DFT results

crystal; space group; case; functional; remark; result; experiment
chlorine trifluoride; Cmc2_1; -; PBEsol+D3; -; cell volume per atom 13.9 Å3/atom; ClF3 (P21/c): volume 16.09 Å³/atom (diffraction)
HfO2; Pbcn; -; DFT (r2SCAN); doubtful: two programs disagree under PBEsol; "average κL at 300 K 12.86 W/m-K; orientation-averaged phonon thermal conductivity at 300 K for isotopically pure material 12.91 W/m-K"; HfO2 (monoclinic, P21/c): thermal conductivity 1.14 W/(m K)
Ga2Te3; I41md; -1.5% biaxial strain in the (001) plane; HISS; -; calculated smallest direct gap 1.956 eV; -
HfTi2S4Se2; P-3m1; -; r2SCAN+D3(BJ); doubtful: the gap is so narrow that the bands may be crossed or inverted; calculated electronic band gap 0.08 eV; -
Na2MnSnBr6; R3; -; DFT (r2SCAN); -; cell volume per atom 29.9 Å3/atom; -
Ca3YLu2Rh6; Cmmm; -; r2SCAN+rVV10; -; cell volume per atom 19.1 Å3/atom; -
potassium hydride; R3m; -; DFT (r2SCAN); -; "lowest q = 0 optical phonon frequency ν_opt (minus sign if imaginary) 73.66 cm-1; one-third of the trace of the high-frequency dielectric tensor 2.587; mean long-wavelength refractive index 1.609; birefringence Δn (ne − no) 0.001"; KH (Fm-3m): refractive index 1.453 (at 589 nm, 298 K)
RhO2F6; P-1; at 2 GPa; rVV10; -; cell volume per atom 12.3 Å3/atom; RhO2F6 (P-1) at ambient pressure: volume 12.90 Å³/atom (diffraction)
Rb2RuClBr5; I4mm; -; hybrid DFT (HSE06); -; total magnetic moment per atom 0.22 μB per atom; -
Zr2VSe3Te3; P3m1; -; rVV10; -; E_form -0.87 eV atom⁻¹; -
MgPb2ZnSe4; P-42m; -; DFT (PBEsol); -; orientationally averaged effective hole mass (harmonic average) 0.469 m0; -
GaAlN2; Cm; +1.5% uniaxial strain parallel to [100]; DFT (PBEsol); -; cell volume per atom 11.0 Å3/atom; -
TaAu3; I4/mmm; -; SCAN; -; E_form -0.08 eV atom⁻¹; -
AuCuGa2O4; P-6m2; external pressure of 16 GPa; LDA+U; -; cell volume per atom 10.3 Å3/atom; -
chalcopyrite ZnSnP2; I-42d; -; DFT (PBEsol); -; "lowest q = 0 optical phonon frequency ν_opt (minus sign if imaginary) 79.62 cm-1; average κL at 300 K 39.56 W/m-K; lattice contribution to the thermal conductivity normal to the c axis at 300 K 38.75 W/m-K; κL,c(300 K) 41.18 W/m-K; orientation-averaged phonon thermal conductivity at 300 K for isotopically pure material 45.61 W/m-K"; thermal conductivity 4.2 W/(m K) (polycrystal, 300 K, flash thermal diffusivity)
SrPbMo2O8; I-4; -; vdW-DF-cx; -; orientationally averaged effective hole mass (harmonic average) 2.215 m0; -
Mg2HgSTe2; Imm2; -; hybrid DFT (HSE06); -; calculated electronic band gap 1.76 eV; -
Ca3Zr2TiN6; C2/m; -; MACE-MPA-0 (machine-learned potential); -; E_form -1.49 eV atom⁻¹; -
Hf2CoSn3; Cmmm; -; DFT (PBEsol); -; Debye temperature from elastic constants 215.0 K; -
Sr2AgP; R-3m; -; rVV10; doubtful; orientationally averaged effective hole mass (harmonic average) 0.705 m0; -
MgPtPdAl; F-43m; -; DFT-LDA; -; "N(E) within ~0.2 eV of EF 0.376 states/eV per atom; mean Fermi velocity ⟨vF⟩ 8.761 10⁵ m/s"; -
NbV3C4; Pm-3m; -; DFT (PBEsol); -; "ρ 6.486 g/cm3; average nearest-neighbor distance 2.111 Å; unit cell dimension a 4.221 Å; average distance from the Nb site to its 6 nearest neighbors 2.111 Å"; -
Rb2TaNbS6; Imm2; -; DFT (PBEsol); doubtful: the cell and its end members may not have kept one structure; mixing enthalpy with respect to Amm2 RbNbS3 and Amm2 RbTaS3 10.30 meV/atom; -
Zn3TeO2; Cmc21; -; DFT (r2SCAN); -; "average κL at 300 K 4.998 W/m-K; orientation-averaged phonon thermal conductivity at 300 K for isotopically pure material 5.107 W/m-K"; -